According to r2SCAN meta-GGA, RbCl2F (P4/mmm) has a mean atomic volume of 27.0 Å3/atom.
When In0.8Al0.2P (P63mc) is measured, the band gap is 1.8 eV (nanostructure, 300 K, broad cathodoluminescence peak assigned to the shell). At the r2SCAN meta-GGA level, ordered In0.8Al0.2P (R3m) shows a theoretical band gap of 1.38 eV.
At the r2SCAN meta-GGA level, Si7C (P-4m2) (+0.5% biaxial strain in the (001) plane) shows a mean atomic volume of 17.5 Å3/atom.
At the MACE-MPA-0 (machine-learned potential) level, AuHg2GaTe4 (I-42m) shows an elastic stiffness constant C44 of 18.16 GPa, a ν_H of 0.347, a longitudinal sound velocity v_l (polycrystalline) of 2.761 km/s, a transverse sound velocity v_t of the polycrystalline aggregate of 1.336 km/s and a Θ_D (elastic) of 137.7 K.
At the HSEsol level, InGa4AlSb6 (P3m1) (-4.5% uniaxial strain along [11-20], other dimensions held) shows a theoretical band gap of 0.36 eV.
At the HSE06+D3(BJ) level, CuCl3 (C2/m) (remark: not the ground state) shows a theoretical band gap of 1.31 eV.
According to PET-MAD-S 1.6 (machine-learned potential), Lu2AsTe (R-3m) has a ΔH_f of -1.59 eV/atom.
According to GGA-PBEsol, KGaO2 (P63/mmc) has a bulk modulus B_0 of 118 GPa.
As measured, unstrained SnAu (B8_1, P63/mmc) has a band gap of 0 eV (a metal, no gap). According to r²SCAN+D3(BJ), delta-SnAu (P63/mmc) (+2.4% biaxial strain in the (0001) plane, other dimensions held) has a theoretical band gap of 0.00 eV.
According to r2SCAN meta-GGA, B5N3PAs (Imm2) (+2.25% shear strain between [001] and [100]) has an E_strained − E_unstrained of 3.262 meV atom⁻¹ and a tangential stress of 5.576 GPa.
According to r2SCAN meta-GGA, AlGaCu2Se4 (I-4) (remark: without LO-TO splitting) has a highest-frequency Γ mode without LO–TO splitting of 348 cm^-1.
According to TPSS, ZnPd5Hf (P4/mmm) has a mean atomic volume of 16.0 Å3/atom.
According to r2SCAN meta-GGA, ordered Ba0.5Ca0.5Mg (P4/mmm) (on the lattice of BaSrMg2) (remark: without LO-TO splitting) has a highest-frequency Γ mode without LO–TO splitting of 162 cm^-1.
At the HSE06 hybrid DFT level, AlIn3P2As2 (Amm2) (+0.5% uniaxial strain along [001]) (remark: without LO-TO splitting) shows a highest-frequency Γ mode without LO–TO splitting of 365 cm^-1.
According to r2SCAN meta-GGA, Au3Ta (P4/nmm) has an average DOS within approximately ±0.2 eV of the Fermi level of 0.612 states/eV per atom.
At the HSE06 hybrid DFT level, hcp cadmium (P63/mmc) (-0.75% uniaxial strain along [11-20]) shows a lowest zone-centre optic mode frequency (negative when imaginary) of 41.29 cm^-1.
According to HSE06 hybrid DFT, Rb2AcLaSe4 (P2/m) has a ΔH_f of -2.01 eV/atom.
At the DFT-LDA level, Ba3Si5 (P-62m) shows a ΔH_f of -0.45 eV/atom.
According to r²SCAN+rVV10, SnIn2Ca3 (Cmmm) (remark: doubtful) has an average DOS within approximately ±0.2 eV of the Fermi level of 0.289 states/eV per atom.
According to MS2, AlY3O (Pm-3m) has a ΔH_f of -1.46 eV/atom.
At the evGW@r²SCAN level, AuAgICl (Cm) shows a theoretical band gap of 3.74 eV.
At the GGA-PBEsol level, AuSiAs (R3m) shows an average electron effective mass of 0.15 m_e.
At the GGA-PBEsol level, ordered Ta0.5Nb1.5Ru3 (Amm2) shows a bulk modulus B_0 of 249 GPa.
At the GGA-PBEsol level, gallium fluoride (R-3c) shows an arithmetic mean of the Voigt and Reuss shear moduli of 45.17 GPa, an isotropic Young's modulus in the Voigt–Reuss–Hill (VRH) scheme of 97.06 GPa, an elastic stiffness constant C11 of 84.02 GPa, an elastic stiffness constant C12 of -19.40 GPa, an elastic stiffness constant C13 of 33.69 GPa and an elastic stiffness constant C33 of 129.5 GPa.